Computed values

We ran LDA on B1 indium phosphide (biaxial ε_∥ = +1%, (110) plane) and found that its atomic volume is 20.1 Å^3/atom. When unstrained InP (F-43m) is measured, the volume is 25.41 Å³/atom (diffraction). We ran r2SCAN on KGdTe₂ (R3̄m) and found that its atomic volume is 36.3 Å^3/atom. Experiment gives it a volume of 35.66 Å³/atom (diffraction). When RbTlPb₂Cl₆ (R3) is calculated with HSE06, the atomic volume is 35.0 Å^3/atom. When In₂AlAs₂Sb (P3m1) is calculated with LDA, the atomic volume is 27.8 Å^3/atom.